PET-OMat-S (machine-learned potential) predicts that cubic AuSn<sub>2</sub> in Fm-3m has a lowest optical phonon at the zone centre (negative if imaginary) of 92.19 cm⁻¹.
DFT (PBE) predicts that tetragonal MnO<sub>2</sub> in P4<sub>2</sub>nm (uniaxial [110] strain of +1%) has a net magnetic moment of 0.00 μB/atom.
SevenNet-l3i5 (machine-learned potential) gives rhombohedral SrAl<sub>2</sub>SnO<sub>6</sub> in R32 a formation energy of -2.43 eV/atom.
PBE+D3(BJ) predicts that monoclinic InGa<sub>3</sub>O<sub>6</sub> in Cm (6 GPa) (remark: doubtful) has a hole mass (harmonic mean over directions) of 0.875 m_e.
GFN1-xTB (tight binding) gives cubic GaN (3 GPa) a volume of 12.5 Å³/atom. When GaN (P63mc) at ambient pressure is measured, the volume is 11.52 Å³/atom (diffraction).
PET-OMAD-S (machine-learned potential) gives orthorhombic Cu<sub>5</sub>AuSn<sub>2</sub> in Amm2 a shear modulus (Hill average) of 31.81 GPa, a Young's modulus (Hill average) of 87.15 GPa, a Poisson's ratio (Hill average) of 0.370, a longitudinal speed of sound in a polycrystal of 3.813 km/s, a transverse speed of sound in a polycrystal of 1.733 km/s and an elastic Debye temperature of 237.2 K.
PBE+U gives orthorhombic HfTi<sub>3</sub>O<sub>8</sub> in Cmmm (+4.5% (010) biaxial strain) a calculated band gap of 1.97 eV.
DFT (PBEsol) predicts that orthorhombic SnHfS<sub>4</sub> in Cmmm has a lattice constant a of 8.452 Å, a lattice constant b of 8.590 Å, a lattice constant c of 3.718 Å, a density of 5.235 g/cm³ and a mean distance to the nearest neighbour of 2.498 Å.
DFT (LDA) predicts that MgPbZn4S6 in R3m has a hole mass (harmonic mean over directions) of 0.526 m_e.
DFT (PBEsol) gives orthorhombic InLi<sub>3</sub>Se<sub>2</sub> in Cmme (1.5 GPa) a calculated band gap of 0.00 eV.
DFT (LDA) gives a sheet of GeBi2Se4 (remark: doubtful) an ionization energy of 4.99 eV.
MACE-MPA-0 (machine-learned potential) gives monoclinic Ag<sub>9</sub>In<sub>2</sub>Bi in P2/m (remark: doubtful) a formation energy of -0.01 eV/atom.